DD-r²SCANH run on antiferroelectric KCN finished: theoretical energy band gap = 10.18 eV
evGW0@r²SCAN run on Rb2TlI3 in #71, under biaxial strain of +0.75% in the (001) plane finished: theoretical energy band gap = 5.69 eV
GW (G0W0 from r²SCAN) run on GePtS2Se2 in #44 finished: theoretical energy band gap = 1.18 eV
r²SCAN+rVV10 run on MoSSe in P21/m, on the lattice of ZrSSe finished: theoretical energy band gap = 0.00 eV; vs observed: MoSSe (P3m1): optical gap = 1.78 eV (film, 1 layer, 0 K, photoluminescence of the neutral exciton)
HSE run on Ba2ScTaO6 in P4/mmm finished: theoretical energy band gap = 4.50 eV; vs observed: Ba2ScTaO6 (Fm-3m): band gap = 4.66 eV (powder, diffuse reflectance)
r²SCAN run on GaGeP in #156 finished: theoretical energy band gap = 1.09 eV
HSE run on AgTl2AsTe2 in #119 finished: theoretical energy band gap = 0.00 eV
HISS+SOC run on ordered ScNbSn0.75Ge0.25 in #107 finished: theoretical energy band gap = 0.00 eV